First-principles data

r2SCAN+D4 gives Bi2S3 in R-3m, #166 (+1.5% equibiaxial strain in (0001)) a volume of 26.7 Å³/atom. Experiment gives unstrained Bi2S3 (Pnma) a volume of 25.11 Å³/atom (diffraction). PBE+U predicts that CrCuNa2F7 in Imma, #74 has a volume of 13.1 Å³/atom. PET-OMAD-S (machine-learned potential) gives rutile GeO2 a volume of 9.4 Å³/atom. In the lab, GeO2 (P42/mnm) shows a volume of 9.23 Å³/atom (diffraction). DFT (PBEsol) gives InCd3 in Immm, #71 (+0.8% axial strain in the [100] direction) a volume of 22.6 Å³/atom. EAM (force field) gives Co9Fe in Amm2, #38 (pressurized to 6 GPa) a volume of 10.8 Å³/atom. DFT (PBEsol) predicts that cubic CrN (remark: not the ground state) has a volume of 8.3 Å³/atom. Experimentally, CrN (Fm-3m) has a volume of 8.92 Å³/atom (diffraction). PET-OMat-S (machine-learned potential) predicts that Al2GaInO6 in Cm, #8 (+3% equibiaxial strain in (010)) has a volume of 11.7 Å³/atom. DFT (PBE) predicts that AuAg3In3Ga in Amm2 (-2% biaxial strain in the (010) plane) has a volume of 20.4 Å³/atom. r2SCAN meta-GGA gives In3As2Sb in P1 (+1.5% biaxial strain in the (010) plane) a volume of 31.3 Å³/atom. MEAM (force field) predicts that PdCo6 in C2/m, #12 (-1% equibiaxial strain in (100)) has a volume of 11.6 Å³/atom. DFT (PBEsol) predicts that Mg4AsF5 in P31m, #157 (remark: doubtful: the cell's symmetry or starting geometry may have kept it from a lower structure) has a volume of 16.0 Å³/atom. DFT (PBEsol) predicts that CaCu5-type Co5La in P6/mmm, #191 has a volume of 13.9 Å³/atom. When it is measured, the volume is 14.96 Å³/atom (diffraction). GFN1-xTB (tight binding) gives NbTi3C4 in P-43m, #215 (+2% axial strain in the [110] direction) a volume of 12.0 Å³/atom. DFT (PBEsol) predicts that TiLi4O4 in Cmcm, #63 has a volume of 9.9 Å³/atom. r2SCAN meta-GGA gives HfPbO2S in P4/mmm, #123 a volume of 17.3 Å³/atom. rigid-ion Morse (force field) predicts that SrBaO2 in P4/mmm, #123 (pressurized to 6 GPa) has a volume of 17.6 Å³/atom. SevenNet-l3i5 (machine-learned potential) gives Hg3PAs in P-6m2, #187 a volume of 26.7 Å³/atom. MACE-MPA-0 (machine-learned potential) gives Ni6Fe3GeSi2 in P-3m1, #164 a volume of 11.7 Å³/atom. r2SCAN meta-GGA predicts that B8 BaO (-0.5% equibiaxial strain in (0001)) has a volume of 20.4 Å³/atom. DFT-LDA gives CdZnO2 in P3m1 a volume of 13.4 Å³/atom. SevenNet-l3i5 (machine-learned potential) gives La2SbO2 in I4/mmm, #139 a volume of 23.2 Å³/atom. PET-OMat-S (machine-learned potential) gives X1-Lu2SiO5 a volume of 12.3 Å³/atom. In the lab, it shows a volume of 12.04 Å³/atom (diffraction). MACE-MPA-0 (machine-learned potential) predicts that AlGaSb2 in R3m, #160 (pressurized to 3 GPa) has a volume of 28.4 Å³/atom. DFT-LDA gives TaTe2 in P6_3/mmc, #194 a volume of 25.2 Å³/atom. In the lab, TaTe2 (C2/m) shows a volume of 26.32 Å³/atom (diffraction). DFT (PBE) predicts that NaIn5S8 in F-43m has a volume of 24.7 Å³/atom. DFT (PBEsol) predicts that GeBiSbSe4 in I-4m2, #119 (pressurized to 8 GPa) has a volume of 23.3 Å³/atom. DFT (PBE) predicts that TaBiO4 in Cmc2_1, #36 has a volume of 14.5 Å³/atom. In the lab, TaBiO4 (Pnna) shows a volume of 13.72 Å³/atom (diffraction). PBEsol+D3(BJ) predicts that tetragonal SnO has a volume of 16.2 Å³/atom. Experimentally, it has a volume of 17.48 Å³/atom (diffraction). MACE-MPA-0 (machine-learned potential) gives Ga6Ir6Mg in P6/mmm, #191 a volume of 16.1 Å³/atom. r2SCAN meta-GGA predicts that fluorite-type LuH2 has a volume of 10.4 Å³/atom. Measurements on it find a volume of 10.62 Å³/atom (diffraction). DFT (PBE) gives ZrHf2SiO8 in Pmm2, #25 a volume of 10.9 Å³/atom. DFT (PBEsol) gives Pd2CuBi in P-6m2 a volume of 18.8 Å³/atom.